Simulation summary

Cd5BeS3Te3 (space group Cm) / HSE06 hybrid DFT / calculated energy gap: 1.67 eV
ordered ScSbSe1.5Te1.5 (space group Pm) / v2-sregTM / calculated energy gap: 0.46 eV
Pb3Be3S2Se4 (space group Cm) / GLLB-SC / calculated energy gap: 2.08 eV
BaPbAl4Se4Te4 (space group C222) / evGW0@r2SCAN / calculated energy gap: 2.56 eV
TiZrTaSe6 (space group P3m1), -1.5% (0001) biaxial strain / SCAN / calculated energy gap: 0.00 eV
SiAs (space group R3m) / MGGAC / calculated energy gap: 0.99 eV; vs observed: SiAs (C2/m): band gap = 1.45 eV (powder, diffuse reflectance)
ClI (space group P2_1/c) / HSE06+D3(BJ) / calculated energy gap: 0.00 eV
beta-tridymite silica (space group P6_3/mmc), +1.2% shear deformation between [1-100] and [0001] / GLLB-SC / calculated energy gap: 10.17 eV; vs observed: unstrained SiO2 (phase not stated): band gap = 9.0 eV (indirect)
ZrNi2Si2 (space group I4/mmm), +1% biaxial strain in the (100) plane / HSE12 / calculated energy gap: 0.00 eV
InGa5Te3Se3 (space group Cm), +1% biaxial strain in the (001) plane, other dimensions held / HLE17 / calculated energy gap: 1.37 eV
Nb3Au2 (space group I4/mmm) / HISS+SOC / calculated energy gap: 0.00 eV
ordered AgBiSe0.5S2.5 (space group Cm), pressurized to 3 GPa / HSE06 hybrid DFT / calculated energy gap: 0.00 eV
C12F8N4S2 (space group C2/m) / PBE0 / calculated energy gap: 1.75 eV
Mg3SnF2 (space group Cmcm), pressurized to 1 GPa / revTPSS / calculated energy gap: 0.00 eV
YCu2Sb (space group P63/mmc) / r2SCAN meta-GGA / calculated energy gap: 0.00 eV
Ba3Sr5Mg (space group Imm2), -0.75% (010) biaxial strain / r2SCAN meta-GGA / calculated energy gap: 0.00 eV
FePd2Mn5 (space group I4/mmm), pressurized to 1.5 GPa / PBEsol+DMFT / calculated energy gap: 0.00 eV
BaIrPb (space group P4/nmm), pressurized to 8 GPa / DFT-LDA / calculated energy gap: 0.00 eV
Sc2CoRh3Sn2 (space group Fmmm), +3% uniaxial strain along [100] / HSE06 hybrid DFT / calculated energy gap: 0.00 eV
Ni3Zn3Ga2 (space group Pmmm) / HSE06 hybrid DFT / calculated energy gap: 0.00 eV
Cs2BaO2 (space group P-1) / r2SCAN0 / calculated energy gap: 3.23 eV
BaHfSn2O6 (space group P4mm) / r2SCANh / calculated energy gap: 3.86 eV
CsScMnI6 (space group P312), +3% (0001) biaxial strain / WC / calculated energy gap: 1.68 eV
Cs3K2AgSb2 (space group R-3m), -2.4% (10-10) biaxial strain / GW (G₀W₀@r2SCAN) / calculated energy gap: 2.07 eV
SrNi2Si2 (space group I4/mmm) / r2SCAN meta-GGA / calculated energy gap: 0.00 eV
ordered Cs1.5K0.5AgSb (space group Pm) / DD-r2SCANH / calculated energy gap: 2.10 eV
KNbS3 (space group Amm2) / DFT-LDA / calculated energy gap: 0.00 eV
PtAs2O2 (space group R-3m) / rev-vdW-DF2 / calculated energy gap: 0.00 eV
MgMnW2O8 (space group P2), magnetic ordering: UUD / r2SCAN meta-GGA / calculated energy gap: 1.73 eV
LiBa2CuSb2 (space group P-6m2) / HSE06 hybrid DFT / calculated energy gap: 0.86 eV
TiMo2Se6 (space group P3m1), +1.8% shear deformation between [1-100] and [11-20] / r2SCAN+D3(BJ) / calculated energy gap: 0.00 eV
MnHg3Se4 (space group P-43m), -0.5% (111) biaxial strain / AM05+SOC / calculated energy gap: 0.00 eV